{"compound": "Mg₂CdZnTe₄", "space_group": "P3m1", "system": "P3m1 ordering, 30% unlike pairs", "method": "DFT (LDA)", "energy relative to the P3m1 order with 20% unlike pairs [meV/atom]": 1.657}
{"compound": "θ-Al2O3", "space_group": "C2/m", "method": "WC", "theoretical band gap [eV]": 4.55, "experimental value": "band gap = 7.4 eV (θ)"}
{"compound": "CrW2NbC4", "space_group": "Pmm2", "method": "MACE-MPA-0 (machine-learned potential)", "volume [Å³ per atom]": 10.2}
{"compound": "L12 YAl₃", "space_group": "Pm3̄m", "method": "DFT (r2SCAN)", "elastic constant C44 [GPa]": 69.82, "Poisson's ratio (Hill average)": 0.171, "longitudinal speed of sound in a polycrystal [km/s]": 6.849, "transverse speed of sound in a polycrystal [km/s]": 4.316, "elastic Debye temperature [K]": 529.0}
{"compound": "In₂SbBi", "space_group": "R3m", "method": "MACE-MPA-0 (machine-learned potential)", "remark": "without LO-TO splitting", "top optical phonon [cm⁻¹]": 162}
{"compound": "WMoSe₄", "space_group": "P6̄m2", "system": "ε_biax = +1.5% in the (0001) plane", "method": "GFN1-xTB (tight binding)", "theoretical smallest direct gap [eV]": 1.145, "experimental value": "unstrained WMoSe4 (alloy, P63/mmc): smallest direct gap = 1.6 eV (80 K, reflectance)"}
{"compound": "Ge2SSe", "space_group": "P21/m", "system": "+2.4% biaxial strain in the (001) plane", "method": "PW91", "hole mass (harmonic mean over directions) [m_e]": 0.604}
{"compound": "In₅AlAs₆", "space_group": "P4̄m2", "system": "pressurized to 6 GPa", "method": "DFT (r2SCAN)", "mean electron mass [electron masses]": 0.06}